Calculated properties

* Cd2Zr3O8 in C2/m, -0.8% [001] uniaxial strain: PBEsol static dielectric constant ε0 18.9
* ZnHfN2 in I-42d: PBEsol static dielectric constant ε0 11.8
* AuInTe2 in I-42m: r²SCAN static dielectric constant ε0 10.5
* Ti4Pt4In2BiSb in I-4, +4.5% [110] uniaxial strain: r²SCAN (remark: doubtful) static dielectric constant ε0 27.3
* lanthanum pyrosilicate (La2Si2O7) in C2/m: PBEsol static dielectric constant ε0 11.0
* AgCd2GaSeS3 in Cm: PBEsol (remark: doubtful) static dielectric constant ε0 10.6
* Sb2SO6 in C2/c, -0.75% isotropic strain within the (010) plane: r²SCAN static dielectric constant ε0 11.8
* calcium thiosilicate (Ca2SiS4) in Ama2: r²SCAN static dielectric constant ε0 11.5
* Hf4Ir4BiSb3 in P-43m: PBEsol (remark: doubtful) static dielectric constant ε0 22.8
* carbon dioxide (CO2) in C2, ε_biax = -3% in the (001) plane, all other strains zero: PBEsol static dielectric constant ε0 5.2; vs measured: unstrained CO2 (Pa-3): static permittivity 2.12 (polycrystal, 96% dense, time-domain reflectometry)
* Al2Ga2S5Se in C2: PBEsol static dielectric constant ε0 21.8
* RbN3 in I4/mcm, on the lattice of KN3: PBEsol static dielectric constant ε0 4.9
* CsInW2O8 in P-3m1, -1% isotropic strain within the (10-10) plane: r²SCAN static dielectric constant ε0 5.5
* Ba2ScO3Cl in P4/nmm: r²SCAN static dielectric constant ε0 16.2
* HfGeO4 in Pmn21, on the lattice of HfZrO4: PBEsol static dielectric constant ε0 36.7
* Sr4In6O12Te in I-43m: PBEsol (remark: doubtful) static dielectric constant ε0 9.7
* AlInN2 in P-4m2, +3% uniaxial strain along [100], other dimensions held: r²SCAN static dielectric constant ε0 10.6
* ordered Mg0.25Cd0.75S in P-43m: r²SCAN static dielectric constant ε0 8.2
* Rb2LaScS4 in P-3m1: r²SCAN static dielectric constant ε0 14.7
* ZnCd3S3Se in P3m1, external pressure of 1 GPa: SG4 (remark: doubtful) static dielectric constant ε0 9.8
* BaGeF4 in Amm2: r²SCAN static dielectric constant ε0 9.8
* SrPdH6 in R-3m, -0.75% [0001] uniaxial strain: r²SCAN static dielectric constant ε0 12.6
* Zn3SeTeS in Cc: PBEsol (remark: doubtful) static dielectric constant ε0 10.6
* ZnAlPTe in R3m: PBEsol (remark: doubtful) static dielectric constant ε0 11.2